Relaxed structures from a DFT study of interstitial Si in GaN (P63mc)

They can include metastable forms, forms that only their symmetry keeps from distorting, and reference structures, such as a clean host or a free molecule. Many lattices were held, and may come from another functional.

A supercell with the defect (36 Ga, 36 N and 1 Si atoms, charge +2), relaxed in r2SCAN:
73
Lattice="9.567 0 0 4.7835 8.2853 0 0 0 10.3854" pbc="T T T"
Ga 6.408 1.851 0.008
Ga 4.798 4.599 0.03
Ga 7.983 4.578 0.008
Ga 11.164 4.625 0.021
Ga 9.584 7.359 0.007
Ga 12.742 7.358 0.021
Si 1.678 0.873 1.695
N 3.22 1.886 1.755
N 6.353 7.311 1.756
N 9.696 1.763 1.93
N 6.434 1.834 1.963
N 4.797 4.593 1.979
N 8.004 4.553 1.964
N 11.169 4.602 1.97
N 9.562 7.364 1.962
N 12.757 7.353 1.97
Ga 4.81 0.944 2.512
Ga 7.963 6.404 2.513
Ga 8.036 0.897 2.596
Ga 9.617 3.634 2.596
Ga 3.187 3.669 2.57
Ga 6.391 3.672 2.597
Ga 4.792 6.448 2.57
Ga 11.158 6.443 2.6
Ga 2.467 0.416 3.787
N 4.697 0.949 4.538
N 7.978 0.929 4.548
N 3.173 3.702 4.545
N 6.372 3.69 4.545
N 9.566 3.681 4.548
N 4.764 6.457 4.545
N 7.909 6.511 4.538
N 11.14 6.461 4.549
Ga 6.385 1.853 5.175
Ga 4.777 4.612 5.166
Ga 7.968 4.598 5.175
Ga 11.143 4.627 5.193
Ga 9.57 7.368 5.204
Ga 12.731 7.375 5.193
Ga 9.491 1.89 5.274
N 1.605 0.922 5.353
Ga 3.324 2.047 5.461
Ga 6.273 7.155 5.461
N 6.374 1.842 7.122
N 4.781 4.602 7.114
N 7.966 4.6 7.122
N 11.147 4.613 7.139
N 9.555 7.368 7.139
N 12.737 7.368 7.139
N 9.495 1.879 7.256
Ga 1.586 0.925 7.41
N 3.256 1.9 7.362
N 6.358 7.276 7.362
Ga 4.847 0.895 7.821
Ga 7.936 0.907 7.81
Ga 6.37 3.683 7.778
Ga 9.557 3.716 7.809
Ga 3.183 3.779 7.831
Ga 4.696 6.398 7.831
Ga 8.023 6.397 7.821
Ga 11.149 6.448 7.794
N 4.853 0.898 9.742
N 6.383 3.683 9.739
N 3.194 3.762 9.739
N 4.721 6.407 9.739
N 8.03 6.401 9.742
N 11.161 6.449 9.746
N 7.968 0.903 9.753
N 9.584 3.702 9.752
N 1.636 0.902 10.195
Ga 3.303 1.92 10.191
Ga 6.371 7.234 10.192
Ga 9.519 1.874 10.293

A supercell with the defect (96 Ga, 96 N and 1 Si atoms, charge +2), relaxed in r2SCAN:
193
Lattice="12.756 0 0 6.378 11.047 0 0 0 15.5782" pbc="T T T"
N 3.146 1.846 1.736
N 7.946 10.16 1.736
N 12.948 1.729 1.949
N 6.401 1.851 1.933
N 4.779 4.588 1.946
N 14.36 4.598 1.944
N 9.569 7.338 1.934
N 6.389 7.375 1.946
N 11.156 10.128 1.921
N 17.548 10.119 1.944
N 9.626 1.827 1.96
N 7.987 4.593 1.954
N 11.202 4.558 1.96
N 12.755 7.364 1.953
N 15.944 7.364 1.952
N 14.35 10.126 1.953
Si 1.713 0.851 2.14
Ga 4.809 0.947 2.463
Ga 9.556 9.169 2.465
Ga 8.002 0.916 2.581
Ga 11.217 0.891 2.602
Ga 12.808 3.648 2.602
Ga 3.181 3.674 2.561
Ga 6.385 3.692 2.583
Ga 9.585 3.671 2.594
Ga 4.78 6.446 2.576
Ga 7.967 6.431 2.583
Ga 11.179 6.42 2.582
Ga 14.352 6.445 2.587
Ga 6.382 9.216 2.562
Ga 12.757 9.204 2.578
Ga 15.945 9.203 2.587
Ga 2.749 0.256 4.002
N 4.647 0.926 4.524
N 7.948 0.926 4.537
N 3.177 3.709 4.539
N 6.361 3.686 4.541
N 9.564 3.685 4.547
N 4.767 6.455 4.532
N 7.962 6.458 4.541
N 11.146 6.464 4.538
N 14.338 6.453 4.544
N 6.351 9.205 4.539
N 12.747 9.212 4.54
N 15.933 9.214 4.544
N 9.496 9.321 4.526
N 11.18 0.927 4.553
N 12.761 3.666 4.554
Ga 9.561 1.846 5.19
Ga 6.375 1.86 5.186
Ga 4.786 4.638 5.189
Ga 7.972 4.604 5.19
Ga 11.155 4.607 5.19
Ga 14.329 4.63 5.207
Ga 6.35 7.347 5.189
Ga 9.551 7.359 5.186
Ga 12.75 7.365 5.192
Ga 15.931 7.374 5.191
Ga 14.348 10.132 5.191
Ga 17.507 10.133 5.207
Ga 12.716 1.865 5.303
Ga 11.215 10.096 5.261
N 1.623 0.906 5.364
Ga 3.232 2.089 5.521
Ga 7.782 9.967 5.52
N 6.366 1.839 7.129
N 9.55 1.842 7.138
N 4.776 4.616 7.142
N 7.965 4.607 7.137
N 11.151 4.617 7.139
N 6.363 7.363 7.142
N 9.563 7.375 7.13
N 12.745 7.373 7.14
N 15.934 7.37 7.141
N 14.337 10.131 7.14
N 12.682 1.883 7.248
N 14.345 4.608 7.16
N 11.148 10.134 7.179
N 17.532 10.128 7.159
N 3.253 1.917 7.377
N 7.939 10.033 7.377
Ga 1.57 0.934 7.751
Ga 7.968 0.924 7.787
Ga 11.125 0.923 7.831
Ga 6.371 3.689 7.785
Ga 9.562 3.685 7.785
Ga 12.735 3.712 7.83
Ga 7.962 6.446 7.785
Ga 11.155 6.446 7.787
Ga 4.771 6.451 7.79
Ga 14.34 6.458 7.793
Ga 12.762 9.202 7.807
Ga 15.927 9.208 7.793
Ga 4.821 0.921 7.87
Ga 3.192 3.77 7.899
Ga 6.304 9.159 7.898
Ga 9.585 9.173 7.87
N 1.591 0.925 9.745
N 7.972 0.924 9.738
N 6.377 3.685 9.735
N 9.567 3.683 9.738
N 4.778 6.449 9.739
N 7.971 6.445 9.735
N 11.159 6.445 9.738
N 14.346 6.456 9.743
N 12.759 9.205 9.748
N 15.934 9.206 9.742
N 4.803 0.915 9.796
N 11.145 0.916 9.771
N 3.186 3.719 9.817
N 12.753 3.701 9.77
N 6.346 9.192 9.816
N 9.583 9.194 9.796
Ga 3.184 1.847 10.372
Ga 9.561 1.848 10.392
Ga 12.752 1.845 10.37
Ga 6.395 1.852 10.397
Ga 4.8 4.62 10.4
Ga 7.976 4.603 10.377
Ga 11.154 4.607 10.392
Ga 14.333 4.628 10.409
Ga 6.373 7.344 10.4
Ga 9.567 7.347 10.397
Ga 12.752 7.365 10.387
Ga 15.941 7.368 10.387
Ga 7.967 10.13 10.372
Ga 11.177 10.119 10.408
Ga 14.349 10.132 10.387
Ga 17.51 10.131 10.409
N 3.2 1.847 12.334
N 6.399 1.849 12.343
N 9.569 1.844 12.347
N 12.75 1.844 12.331
N 4.803 4.613 12.342
N 7.98 4.598 12.334
N 11.16 4.599 12.346
N 6.379 7.342 12.342
N 9.57 7.342 12.343
N 12.755 7.363 12.342
N 15.945 7.364 12.343
N 7.972 10.112 12.334
N 11.175 10.118 12.347
N 14.351 10.128 12.341
N 14.339 4.616 12.351
N 17.522 10.129 12.351
Ga 1.594 0.92 12.909
Ga 4.806 0.918 12.935
Ga 3.194 3.707 12.929
Ga 6.358 9.188 12.929
Ga 9.58 9.187 12.935
Ga 7.984 0.919 12.981
Ga 11.161 0.921 12.969
Ga 6.388 3.688 12.976
Ga 9.568 3.681 12.981
Ga 12.755 3.682 12.968
Ga 4.781 6.445 12.985
Ga 7.973 6.432 12.976
Ga 11.169 6.434 12.98
Ga 14.35 6.452 12.984
Ga 12.767 9.199 12.977
Ga 15.938 9.202 12.984
N 1.613 0.912 14.874
N 4.823 0.914 14.894
N 7.996 0.918 14.941
N 11.178 0.916 14.938
N 3.199 3.726 14.878
N 6.388 3.687 14.934
N 9.578 3.677 14.942
N 12.769 3.673 14.938
N 4.784 6.445 14.942
N 7.975 6.434 14.933
N 11.176 6.427 14.94
N 14.353 6.448 14.94
N 6.347 9.177 14.878
N 9.593 9.176 14.894
N 12.768 9.2 14.935
N 15.944 9.204 14.94
Ga 3.229 1.879 15.373
Ga 7.962 10.075 15.373
Ga 6.406 1.848 15.538
Ga 12.776 1.831 15.496
Ga 9.576 7.338 15.538
Ga 11.172 10.121 15.52
Ga 9.587 1.839 15.574
Ga 4.792 4.607 15.556
Ga 7.984 4.597 15.571
Ga 11.175 4.589 15.574
Ga 14.361 4.608 15.554
Ga 6.38 7.357 15.556
Ga 12.762 7.362 15.571
Ga 15.946 7.365 15.572
Ga 14.356 10.124 15.571
Ga 17.542 10.117 15.554

A supercell with the defect (36 Ga, 36 N and 1 Si atoms, charge +2), relaxed in HSE06 with r2SCAN's correction to the forces for the k-mesh:
73
Lattice="9.5511 0 0 4.7755 8.2715 0 0 0 10.3603" pbc="T T T"
Ga 6.399 1.847 0.006
Ga 4.789 4.592 0.029
Ga 7.971 4.57 0.005
Ga 11.146 4.616 0.019
Ga 9.567 7.348 0.004
Ga 12.722 7.346 0.019
Si 1.68 0.869 1.696
N 3.218 1.884 1.753
N 6.343 7.296 1.754
N 9.682 1.759 1.93
N 6.425 1.832 1.959
N 7.991 4.545 1.959
N 4.789 4.585 1.976
N 11.151 4.595 1.967
N 12.736 7.341 1.966
N 9.547 7.352 1.956
Ga 4.807 0.943 2.5
Ga 7.952 6.391 2.5
Ga 8.024 0.894 2.589
Ga 9.603 3.628 2.589
Ga 3.182 3.664 2.563
Ga 6.381 3.666 2.589
Ga 4.784 6.437 2.563
Ga 11.14 6.432 2.593
Ga 2.474 0.407 3.784
N 4.682 0.949 4.526
N 7.963 0.928 4.538
N 3.167 3.697 4.537
N 6.36 3.685 4.535
N 9.549 3.675 4.538
N 4.753 6.445 4.537
N 7.891 6.507 4.526
N 11.119 6.452 4.539
Ga 6.374 1.851 5.162
Ga 4.767 4.604 5.153
Ga 7.955 4.59 5.162
Ga 11.123 4.621 5.181
Ga 9.552 7.356 5.193
Ga 12.707 7.364 5.181
N 1.603 0.918 5.332
Ga 9.476 1.886 5.258
Ga 3.317 2.049 5.45
Ga 6.256 7.138 5.45
N 6.363 1.839 7.105
N 4.772 4.594 7.099
N 7.953 4.593 7.105
N 11.128 4.605 7.124
N 9.538 7.356 7.122
N 12.715 7.356 7.124
N 9.482 1.874 7.236
N 3.247 1.896 7.342
N 6.346 7.264 7.342
Ga 1.584 0.921 7.381
Ga 4.838 0.895 7.801
Ga 7.925 0.907 7.79
Ga 6.359 3.678 7.759
Ga 9.541 3.707 7.789
Ga 3.177 3.772 7.813
Ga 4.687 6.388 7.813
Ga 8.008 6.387 7.801
Ga 11.13 6.438 7.775
N 4.844 0.899 9.718
N 7.957 0.903 9.73
N 6.373 3.678 9.717
N 9.569 3.693 9.729
N 3.19 3.754 9.716
N 4.715 6.397 9.716
N 8.015 6.391 9.719
N 11.143 6.438 9.724
N 1.634 0.9 10.177
Ga 3.297 1.917 10.17
Ga 6.36 7.222 10.17
Ga 9.506 1.869 10.273

A supercell with the defect (36 Ga, 36 N and 1 Si atoms, charge +2), relaxed in PBEsol with r2SCAN's correction to the forces for the k-mesh:
73
Lattice="9.5416 0 0 4.7708 8.2633 0 0 0 10.3637" pbc="T T T"
Ga 6.389 1.847 0.011
Ga 4.785 4.588 0.032
Ga 7.961 4.568 0.01
Ga 11.135 4.614 0.023
Ga 9.558 7.341 0.01
Ga 12.709 7.339 0.023
Si 1.668 0.874 1.675
N 3.211 1.88 1.75
N 6.336 7.292 1.75
N 9.662 1.763 1.922
N 6.415 1.829 1.96
N 7.981 4.543 1.96
N 4.783 4.58 1.977
N 11.139 4.59 1.967
N 9.538 7.343 1.96
N 12.724 7.334 1.967
Ga 4.798 0.94 2.514
Ga 7.944 6.388 2.515
Ga 8.013 0.895 2.591
Ga 9.589 3.626 2.592
Ga 3.178 3.659 2.568
Ga 6.373 3.662 2.594
Ga 4.78 6.432 2.568
Ga 11.13 6.425 2.597
Ga 2.453 0.417 3.77
N 4.695 0.948 4.531
N 7.959 0.926 4.537
N 3.165 3.691 4.535
N 6.356 3.68 4.535
N 9.543 3.669 4.538
N 4.752 6.439 4.536
N 11.112 6.444 4.54
N 7.893 6.485 4.532
Ga 6.372 1.849 5.166
Ga 4.766 4.598 5.155
Ga 7.949 4.583 5.167
Ga 11.115 4.615 5.183
Ga 9.544 7.349 5.193
Ga 12.698 7.356 5.183
N 1.599 0.918 5.347
Ga 9.467 1.884 5.266
Ga 3.317 2.037 5.449
Ga 6.26 7.134 5.449
N 6.358 1.838 7.108
N 4.769 4.588 7.098
N 7.944 4.585 7.108
N 11.116 4.601 7.124
N 9.53 7.347 7.122
N 12.703 7.349 7.124
N 9.47 1.874 7.244
N 3.247 1.894 7.349
N 6.342 7.253 7.349
Ga 1.582 0.92 7.41
Ga 4.836 0.891 7.802
Ga 7.914 0.905 7.794
Ga 6.353 3.673 7.764
Ga 9.532 3.707 7.793
Ga 3.174 3.77 7.812
Ga 4.681 6.379 7.813
Ga 8.004 6.378 7.802
Ga 11.12 6.431 7.779
N 4.841 0.895 9.72
N 7.944 0.9 9.732
N 6.366 3.675 9.72
N 9.559 3.697 9.731
N 3.185 3.756 9.717
N 4.707 6.389 9.717
N 8.011 6.385 9.72
N 11.132 6.433 9.727
N 1.629 0.902 10.155
Ga 3.298 1.918 10.162
Ga 6.354 7.211 10.162
Ga 9.488 1.873 10.264
